Simulation summary

compound, symmetry, system, functional, remark, result, observed
Ge1 Si8 Sn3, P3m1, "neutral Sn on the Si site (site 8 of 8), supercell size: 48 atoms", HISS, -, computed widest band gap in the vicinity of the Fermi level 0.591 eV; computed occupied-unoccupied gap 0.591 eV, -
Co1 Mg1 O3, R3̄, "F replacing O, 1 in every 24 substituted", r2SCAN+rVV10, "doubtful: the cells may differ in a second way, such as a distortion that only some of them made, so their differences needn't come from the stated change", computed widest band gap in the vicinity of the Fermi level 0.714 eV; computed occupied-unoccupied gap 0.272 eV, -
ferrous selenate, Pmn2₁, "N replacing O (site 1 of 3), doped with 12.5% nitrogen", r2SCAN+rVV10, not the ground state, computed widest band gap in the vicinity of the Fermi level 0.854 eV; computed occupied-unoccupied gap 0.215 eV, -
RbMnI3, P-1, "Te substituting for I (4-fold site), 1 in 18", evGW0@r2SCAN, doubtful, computed widest band gap in the vicinity of the Fermi level 2.761 eV, -
tavorite LiCoSO₄F, -, "Fe replacing Co (site 1 of 2), 1 in every 4 substituted", hybrid DFT (HSE06), doubtful, computed widest band gap in the vicinity of the Fermi level 3.365 eV, -
Al1 As3 Ga2, P31m, -, PBEsol+D3(BJ), -, computed widest band gap in the vicinity of the Fermi level 0.637 eV; computed occupied-unoccupied gap 0.637 eV, -
Lu1 O3 Y1, R3c, -, DFT (PBEsol), -, computed widest band gap in the vicinity of the Fermi level 4.220 eV; computed occupied-unoccupied gap 4.220 eV, -
MgZnO2, P-421m, "neutral Zn vacancy (site 1 of 2), 32-atom cell", DD-RSH-CAM, doubtful, computed widest band gap in the vicinity of the Fermi level 2.750 eV, "MgZnO2 (alloy, P63mc): band gap 4.5 eV (film)"
Al2 Ga1 N3, P31m, "C replacing N (next to 2 Al and 2 Ga), 1 in every 18 substituted", hybrid DFT (HSE06), -, computed widest band gap in the vicinity of the Fermi level 2.784 eV; computed occupied-unoccupied gap 1.104 eV; net μ_spin per cell 1 μB; maximum local spin moment 0.336 μB, "Al2 Ga1 N3 (alloy, P63mc): band gap 4.87 eV (film, optical transmittance and reflectance)"
Cd3 Te7 Zn4, R3m, "Ag replacing Cd (site 2 of 3), 1 in every 9 substituted", DFT (r2SCAN), "doubtful: the moment doesn't fit the electron count, so bands are partly filled on this k-mesh", computed widest band gap in the vicinity of the Fermi level 1.006 eV; computed occupied-unoccupied gap 0.000 eV, -
wurtzite indium(III) phosphide, P6₃mc, "Ta replacing In, 1 in every 18 substituted", DFT (r2SCAN), -, computed widest band gap in the vicinity of the Fermi level 0.720 eV; computed occupied-unoccupied gap 0.194 eV, "InP (P63mc): band gap 1.42 eV (nanostructure, 300 K, photoluminescence)"
ordered YSc₁.₅Al₀.₅N₃, Pm, -, hybrid DFT (HSE06), -, computed widest band gap in the vicinity of the Fermi level 1.103 eV; computed occupied-unoccupied gap 1.103 eV, -